DFT results

- AgSb2AlSe5 [P3m1], sheet, 1 layer: DFT (LDA) (remark: doubtful: it includes the strain energy of another functional's geometry) formation energy per atom -0.3 eV/atom
- Hf$_3$ScN$_4$ [Pm-3m]: PET-MAD-S 1.6 (machine-learned potential) formation energy per atom -2.0 eV/atom
- Ir$_4$Al$_3$Ga [Im-3m]: r2SCAN+rVV10 formation energy per atom -0.9 eV/atom
- InGa$_2$Al$_3$AsP$_5$ [Cm]: PET-OMat-S (machine-learned potential) formation energy per atom -0.5 eV/atom
- SnAl$_2$ [P6$_2$22]: DFT-PBEsol formation energy per atom 0.1 eV/atom
- beta-SiC: DFT-PBE (remark: doubtful: it includes the strain energy of another functional's geometry) formation energy per atom -0.3 eV/atom [measured: formation enthalpy -73.1 kJ/mol (give or take 0.033, at 298 K)]
- RuAl$_2$ [I4/mmm]: RPBE (remark: doubtful: it includes the strain energy of another functional's geometry) formation energy per atom -0.7 eV/atom
- rock salt MgSe: DFT-r2SCAN formation energy per atom -1.5 eV/atom [measured: formation enthalpy -272.3 kJ/mol (rocksalt, 298 K)]
- HfNbZr4Ti2Si8 [Pm]: PET-OMAD-S (machine-learned potential) formation energy per atom -0.9 eV/atom
- Ta$_2$NbV$_3$N$_6$ [P31m]: DFT-PBEsol formation energy per atom -1.0 eV/atom
- ZrTa$_2$C$_3$ [P-3m1]: DFT-PBEsol formation energy per atom -0.8 eV/atom
- Th2Al [I4/mcm]: r2SCAN+SOC (remark: doubtful: it includes the strain energy of another functional's geometry) formation energy per atom -0.3 eV/atom
- TaHfS2Se2 [Pm, No. 6], two-dimensional (2D) nanosheet, 1 layer: PET-OMat-S (machine-learned potential) (remark: doubtful: it includes the strain energy of another functional's geometry) formation energy per atom -1.2 eV/atom
- Li$_4$AgCuSb$_2$ [R3m]: vdW-DF-C09 (remark: doubtful: it includes the strain energy of another functional's geometry) formation energy per atom -0.4 eV/atom
- Ba$_2$PbTi$_3$O$_9$ [P3m1]: LAK (remark: doubtful: it includes the strain energy of another functional's geometry) formation energy per atom -3.2 eV/atom
- PdCo$_3$Si$_8$ [Cmmm]: r2SCAN+rVV10 (remark: doubtful: it includes the strain energy of another functional's geometry) formation energy per atom -0.4 eV/atom